First-principles data

Experimentally, LiO (P63/mmc) has an optical gap of 3.0 eV (powder, 295 K, UV/Vis diffuse reflectance). PBEsol0 predicts that LiO [P-62m] has a calculated smallest valence-to-conduction band gap at the same k-point of 5.785 eV.
r²SCAN+rVV10 predicts that Pb<sub>2</sub>TeI<sub>2</sub> [R-3m] has a calculated smallest valence-to-conduction band gap at the same k-point of 1.779 eV.